NaZn(OH)3 (P42bc), gap: HSE06, wavelength: 589, thickness: 500 / an independent-particle absorption spectrum (r²SCAN+rVV10, shifted to HSE06's gap) / calculated energy of the absorption threshold above the fundamental gap: 0.11 eV / refractive index at 589 nm: 1.60 / 589 nm birefringence: 0.016
α-bismuth orthotantalate / an independent-particle absorption spectrum (r²SCAN, shifted to HSE06's gap) / calculated energy of the absorption threshold above the fundamental gap: 0.31 eV / 589 nm birefringence: 0.037 / refractive index at 589 nm: 2.29
low-temperature germanium disulphide (Fdd2, #43), gap: HSE06, wavelength: 589, thickness: 500 / an independent-particle absorption spectrum (r²SCAN, shifted to HSE06's gap) / calculated energy of the absorption threshold above the fundamental gap: 0.09 eV / refractive index at 589 nm: 2.38 / 589 nm birefringence: 0.059; vs experiment: refractive index 2.3 (orthorhombic, single crystal, greatest principal value, yellow light)
InAlTe3 (Cc) / an independent-particle absorption spectrum (r²SCAN, shifted to HSE06's gap) / calculated energy of the absorption threshold above the fundamental gap: 0.29 eV / 589 nm birefringence: 0.564 / refractive index at 589 nm: 3.49
Sb$_{4}$Te$_{3}$S$_{3}$ (Pmc2$_{1}$, #26) / an independent-particle absorption spectrum (r²SCAN, shifted to HSE06's gap) / calculated energy of the absorption threshold above the fundamental gap: 0.29 eV / 589 nm birefringence: 1.015 / refractive index at 589 nm: 5.85
magnesium hafnium nitride MgHfN$_{2}$ (I4$_{1}$/amd, #141) / an independent-particle absorption spectrum (r²SCAN, shifted to HSE06's gap) / calculated energy of the absorption threshold above the fundamental gap: 1.19 eV / 589 nm birefringence: 0.063 / refractive index at 589 nm: 2.78
copper iron oxide CuFeO$_{3}$ (C2/m, #12), gap: HSE06, wavelength: 193, thickness: 500 / an independent-particle absorption spectrum (r²SCAN+U, shifted to HSE06's gap) / calculated energy of the absorption threshold above the fundamental gap: 0.09 eV / refractive index at 193 nm: 1.30 / 193 nm birefringence: 0.346
In2V2O7 (C2/m), gap: HSE06, wavelength: 589, thickness: 500 / an independent-particle absorption spectrum (r²SCAN+U, shifted to HSE06's gap) / calculated energy of the absorption threshold above the fundamental gap: 0.18 eV / refractive index at 589 nm: 2.65 / 589 nm birefringence: 1.392
lithium calcium ruthenium oxide LiCa$_{3}$RuO$_{6}$ (R$\bar{3}$c, #167), gap: HSE06, wavelength: 193, thickness: 500 / an independent-particle absorption spectrum (r²SCAN, shifted to HSE06's gap) / calculated energy of the absorption threshold above the fundamental gap: 0.00 eV / refractive index at 193 nm: 2.26 / 193 nm birefringence: 0.048
defect chalcopyrite CdAl$_{2}$Te$_{4}$ / an independent-particle absorption spectrum (r²SCAN, shifted to HSE06's gap) / calculated energy of the absorption threshold above the fundamental gap: 0.25 eV / 589 nm birefringence: 0.008 / refractive index at 589 nm: 2.96
calcite-type indium(III) borate / an independent-particle absorption spectrum (r²SCAN+rVV10, shifted to HSE06's gap) / calculated energy of the absorption threshold above the fundamental gap: 0.52 eV / 589 nm birefringence: 0.084 / refractive index at 589 nm: 1.81; vs experiment: refractive index 1.7756 (at 589.3 nm, along c, minimum-deviation prism)
zinc indium aluminum oxide ZnInAlO$_{4}$ (Cmcm, #63) / an independent-particle absorption spectrum (r²SCAN, shifted to HSE06's gap) / calculated energy of the absorption threshold above the fundamental gap: 0.48 eV / 589 nm birefringence: 0.028 / refractive index at 589 nm: 1.87
Ca3PbS4 (Pmmm), gap: HSE06, wavelength: 589, thickness: 500 / an independent-particle absorption spectrum (r²SCAN, shifted to HSE06's gap) / calculated energy of the absorption threshold above the fundamental gap: 0.24 eV / refractive index at 589 nm: 2.69 / 589 nm birefringence: 0.412
chalcopyrite copper aluminium ditelluride, gap: HSE06, wavelength: 1550, thickness: 500 / an independent-particle absorption spectrum (r²SCAN, shifted to HSE06's gap) / calculated energy of the absorption threshold above the fundamental gap: 0.16 eV / refractive index at 1550 nm: 2.85 / 1550 nm birefringence: 0.014; vs experiment: refractive index 3.3 (chalcopyrite)
Ba4SbCl5 (Immm), gap: own, wavelength: 2000, thickness: 500 / DFT-r2SCAN / calculated energy of the absorption threshold above the fundamental gap: 0.01 eV / calculated Kane energy E$_{P}$ of the lowest direct interband transition: 1.20 eV / refractive index at 2000 nm: 2.03 / 2000 nm birefringence: 0.068
ruarsite (RuAsS) / an independent-particle absorption spectrum (r²SCAN, shifted to HSE06's gap) / calculated energy of the absorption threshold above the fundamental gap: 0.45 eV / 589 nm birefringence: 0.970 / refractive index at 589 nm: 4.96
MgSnSb2 (I-42d), gap: HSE06, wavelength: 589, thickness: 500 / an independent-particle absorption spectrum (r²SCAN+rVV10, shifted to HSE06's gap) / calculated energy of the absorption threshold above the fundamental gap: 0.12 eV / refractive index at 589 nm: 3.65 / 589 nm birefringence: 0.300
CuGeAsS (Pca2$_{1}$, #29) / an independent-particle absorption spectrum (r²SCAN+rVV10, shifted to HSE06's gap) / calculated energy of the absorption threshold above the fundamental gap: 0.31 eV / 589 nm birefringence: 0.552 / refractive index at 589 nm: 4.38
CuAu-type InGaAs$_{2}$ / an independent-particle absorption spectrum (r²SCAN+rVV10, shifted to HSE06's gap) / calculated energy of the absorption threshold above the fundamental gap: 0.11 eV / 589 nm birefringence: 0.026 / refractive index at 589 nm: 3.87
rubidium lanthanum tungstate (C2/m, #12) / an independent-particle absorption spectrum (r²SCAN, shifted to HSE06's gap) / calculated energy of the absorption threshold above the fundamental gap: 0.06 eV / 589 nm birefringence: 0.025 / refractive index at 589 nm: 2.05
rubidium barium chromium oxide Rb$_{2}$BaCr$_{2}$O$_{8}$ (R$\bar{3}$m, #166) / r²SCAN+U / calculated energy of the absorption threshold above the fundamental gap: 0.17 eV / 589 nm birefringence: 0.022 / refractive index at 589 nm: 2.14
ZnGa$_{2}$GeN$_{4}$ (I$\bar{4}$2m, #121) / an independent-particle absorption spectrum (r²SCAN, shifted to HSE06's gap) / calculated energy of the absorption threshold above the fundamental gap: 0.07 eV / 589 nm birefringence: 0.003 / refractive index at 589 nm: 2.30
SiS2 (Fdd2), gap: HSE06, wavelength: 589, thickness: 500 / an independent-particle absorption spectrum (r²SCAN, shifted to HSE06's gap) / calculated energy of the absorption threshold above the fundamental gap: 0.15 eV / refractive index at 589 nm: 2.27 / 589 nm birefringence: 0.067
trizinc diarsenate (P2$_{1}$/c, #14), gap: HSE06, wavelength: 589, thickness: 500 / an independent-particle absorption spectrum (r²SCAN, shifted to HSE06's gap) / calculated energy of the absorption threshold above the fundamental gap: 0.72 eV / refractive index at 589 nm: 1.75 / 589 nm birefringence: 0.037